DFT results

DFT (PBE) gives monoclinic TiMoH in Cm a cell parameter a of 4.821 Å, a unit-cell parameter b of 3.147 Å, a cell parameter along the c axis of 4.575 Å, a volumetric mass density of 6.961 g/cm³, an average distance from each atom to its closest neighbor of 1.861 Å and an angle β between the conventional lattice vectors a and c of 95.46 deg. PW91 gives monoclinic Ta₂TiCN₂ in Cm (remark: doubtful: it includes the strain energy of another functional's geometry) a ΔHf of -0.93 eV/atom. r2SCAN meta-GGA gives tetragonal LiPN₂ in I-42d (ε_biax = -1.5% in the (001) plane) a CBM effective mass of 0.43 m_0. DFT (PBE) predicts that cubic double perovskite CoPb₂TeO₆ (remark: not the ground state) has a ΔHf of -0.94 eV/atom. PET-OMat-S+D3(BJ) (machine-learned potential) predicts that Ga2PAs in Cm has a Debye temperature (elastic) of 362.8 K. MACE-MPA-0 (machine-learned potential) predicts that hexagonal Ni₄CuAl₅ in P-6m2 has a G_VRH of 63.16 GPa, a Young's modulus (Voigt–Reuss–Hill average) of 163.0 GPa, a C11 of 177.2 GPa, a C12 of 85.16 GPa, a C13 of 95.13 GPa and a C33 of 296.3 GPa. r2SCAN meta-GGA predicts that Th5Sn3 in P63/mcm has a bulk modulus of 75 GPa. HSE06@PBE predicts that rhombohedral ordered GaTe₀.₅Se₀.₅ in R3m (ε_biax = -3.6% in the (0001) plane) has a calculated direct band gap of 1.684 eV. In the lab, GaTe0.5Se0.5 (alloy, monoclinic, C2/m) shows a band gap of 1.8 eV (nanostructure, photoluminescence). DFT (PBEsol) gives orthorhombic Ni₂InBi in Pmn2₁ (+1.2% strain applied along the [010] axis) a cell parameter a of 3.968 Å, a unit-cell parameter b of 6.512 Å, a cell parameter along the c axis of 5.262 Å, a volumetric mass density of 10.78 g/cm³, an average distance from each atom to its closest neighbor of 2.590 Å and a shortest bond length from Ni to its first coordination sphere of 2.509 Å. DFT (PBE) predicts that cubic Cs₂TlBiF₆ in Fm-3m has a calculated direct band gap of 3.114 eV. DFT (PBE) gives cubic perovskite SrNbO₃ in Pm-3m (ε_biax = +1.5% in the (110) plane) a density of states N(E) averaged over approximately EF ± 0.2 eV of 0.255 states/eV per atom, a strain energy per atom of 4.988 meV atom⁻¹ and a ⟨σ∥⟩ (tension positive) of 4.090 GPa. EAM (force field) gives orthorhombic AlCoPtNi in Pmmm (-2% strain applied along the [001] axis) a cell volume per atom of 13.0 Å³/atom. EAM (force field) predicts that cubic TaW in Pm-3m has a relative energy vs. Cmmm ordering of 27.02 meV atom⁻¹. GFN1-xTB (tight binding) gives WZ aluminum arsenide (using the GaAs cell parameters) a G_VRH of 25.37 GPa, a Young's modulus (Voigt–Reuss–Hill average) of 60.82 GPa, a C11 of 70.43 GPa, a C12 of 18.60 GPa, a C13 of 9.40 GPa and a C33 of 87.16 GPa. In the lab, unstrained AlAs (F-43m) shows a shear modulus of 42.4 GPa and a Young's modulus of 116 GPa. DFT (PBE) predicts that a sheet of PbSnO₂ (uniaxial ΔL/L0 = +0.5% along the in-plane direction orthogonal to a shortest lattice vector) has a CBM effective mass of 0.51 m_0. rev-vdW-DF2 gives hexagonal WOSe in P-6m2 a frequency of the lowest Γ-point optical mode (negative values denote imaginary frequencies) of 16.61 cm-1.